Calculated properties

With HSE06 hybrid DFT, we obtain for Mg3SeTe2 (P-3m1) (remark: doubtful: it includes the strain energy of another functional's geometry) a heat of formation of -1.08 eV atom⁻¹.

With SevenNet-l3i5 (machine-learned potential), we obtain for Hg4S3Se (P3m1) an arithmetic mean of the Voigt and Reuss shear moduli of 12.84 GPa, an E_Hill of 35.30 GPa, a C11 of 64.79 GPa, a C12 of 41.14 GPa, a C13 of 33.94 GPa and a C33 of 73.52 GPa.

With vdW-DF-cx, we obtain for litharge (OPb) a calculated direct gap Eg,dir of 1.985 eV. Experimentally, OPb (P4/nmm) has a smallest direct gap of 2.84 eV (300 K, optical absorption).

Calculations on Fe3Mo (Pm-3n) with LAK (remark: doubtful) yield a magnetization M of 1.48 μB per atom.

Calculations on Cu2InAlSe4 (C2) with AK13 yield a median optical excitation energy of 5.108 eV.

With HSE06 hybrid DFT, we obtain for CrMgRu2Zn (Pmmn) (+1.5% biaxial strain in the (100) plane) a volume of 14.3 Å^3/atom.

Calculations on C6H18SSi2 (C2/c) (at 8 GPa) with DSH yield a calculated Eg of 7.48 eV.

With DFT (PBEsol), we obtain for Cu2La2O5 (Pbam) a DOS near EF (about ±0.4 eV) of 0.248 states/eV per atom.

Calculations on MgS4Zn3 (P-43m) with PET-MAD-S 1.6+D3(BJ) (machine-learned potential) yield a polycrystalline P-wave velocity of 5.569 km s⁻¹, a vt (polycrystal) of 2.852 km s⁻¹ and a Debye temperature (elastic) of 350.5 K.

With SevenNet-l3i5 (machine-learned potential), we obtain for ZrScCu (P4/nmm) an arithmetic mean of the Voigt and Reuss shear moduli of 30.06 GPa, an E_Hill of 80.05 GPa, a C11 of 123.8 GPa, a C12 of 50.27 GPa, a C13 of 65.84 GPa and a C33 of 101.2 GPa.

Calculations on BiCsO5Sr2 (Immm) (on the lattice of RbSr2BiO5) with r2SCAN meta-GGA yield a me* of 0.58 m_0.

With HSE06+D3, we obtain for CS2 (P42/mnm) a calculated direct gap Eg,dir of 4.059 eV.